Calculated properties

## Zn6S5Se in C2, (100) surface, 5.7 Å film
HSE12 results
ionization energy: 6.73 eV

## orthorhombic CaPbO3, (001) surface, thickness t = 11.3 Å
HSE results
ionization energy: 6.83 eV

## CsBF4 in Pnma, (010) surface, thickness t = 8.7 Å
r²SCAN results
ionization energy: 8.76 eV

## K2PtCl6-type K2TiCl6, (111) surface, thickness t = 22.5 Å
LDA results
ionization energy: 6.92 eV

## Cs5HBr4 in I4/mmm, (001) surface, thickness t = 17.6 Å
GGA-PBEsol results
ionization energy: 3.83 eV

## YInI6 in C2, sheet, 1 layer
LDA results
ionization energy: 6.67 eV

## NaAuSe2 in P21/c, (010) surface, 12.5 Å film
vdW-DF-cx results
ionization energy: 4.64 eV

## NbSeSI2 in P-1, two-dimensional (2D) nanosheet, 2 layers thick
r2SCAN+rVV10 results
ionization energy: 5.42 eV

## GeAs2, two-dimensional (2D) nanosheet
HISS results
ionization energy: 5.88 eV

## CdZn4SeTe4 in Imm2, (100) surface, 8.6 Å film
GGA-PBEsol results
ionization energy: 5.32 eV

## AgAlS2 in Pna2_1, (010) surface, thickness t = 15.7 Å
HISS results
ionization energy: 7.22 eV

## ordered CdS0.4Se0.6 in Imm2, (100) surface, thickness t = 8.5 Å
HSEsol results
ionization energy: 6.43 eV

## alpha-UO3 in P-3m1, (10-10) surface, thickness t = 19.5 Å
HSE results
ionization energy: 8.33 eV

## LiInSi2O6 in C2/c, (001) surface, thickness t = 5.1 Å
vdW-DF-C09 results
ionization energy: 6.01 eV

## ZrS2 in P2_1/m, (100) surface, thickness t = 14.4 Å
optB88-vdW results
ionization energy: 6.27 eV
expt.: ZrS2 (P-3m1): ionisation energy = 6.9 eV (single crystal, (001) face, photoemission threshold)

## BaTiV2O8 in P-3m1, (10-10) surface, 4.8 Å film
HSE results
ionization energy: 4.54 eV

## B-Ta2O5, (001) surface, thickness t = 13.4 Å
r²SCAN results
ionization energy: 8.75 eV

## NaO in P63/mmc, (11-20) surface, 5.5 Å film
r2SCAN+D4 results
ionization energy: 3.40 eV

## RhGeTe in Pbca, (001) surface, thickness t = 11.5 Å
HISS results
ionization energy: 5.71 eV

## CaTiF6 in C2/m, (010) surface, 11.6 Å film
LDA results
ionization energy: 8.93 eV

## ordered Mg0.2Zn0.8S0.8Te0.2 in R3m, (11-20) surface, thickness t = 7.9 Å
HISS results
ionization energy: 6.30 eV

## Cu2HgSnS4 in Pmn2_1, (110) surface, thickness t = 10.1 Å
GGA-PBEsol results
ionization energy: 4.91 eV

## Fr2SnI4, (100) film, about 9 Å thick (on the ordered crystal's own axes), with Br for the outermost I
r²SCAN results
ionization energy: 4.72 eV

## LiFeSn2O6 in C2/c, (001) surface, 11.0 Å film
r²SCAN results
remark: not the ground state
ionization energy: 6.78 eV